First-principles data

## CaMg5As4 (P-3m1, No. 164)
r²SCAN+rVV10 results
cell volume per atom: 22.0 A^3/atom

## double perovskite LiSm2IrO6
DFT-PBE results
cell volume per atom: 12.0 A^3/atom
lab value: volume 11.79 Å³/atom (diffraction)

## LiAuTe4 (P2/c, No. 13)
DFT-HSE06 results
calculated energy band gap: 0.59 eV

## half-Heusler LiMgBi (F-43m, No. 216)
r²SCAN+rVV10 results
ΔHf: -0.35 eV per atom

## monoclinic K2TeBr6
HSEsol results
cell volume per atom: 33.9 A^3/atom
lab value: volume 33.61 Å³/atom (diffraction)

## PbGaO(BO3) (P21/m, No. 11)
DFT-r2SCAN results
ΔHf: -1.97 eV per atom

## CuScMoCl7 (P-1, No. 2)
r²SCAN+rVV10 results
ΔHf: -1.62 eV per atom

## CaNb2N2 (P63/mmc, No. 194)
DFT-r2SCAN results
bulk modulus K: 198 GPa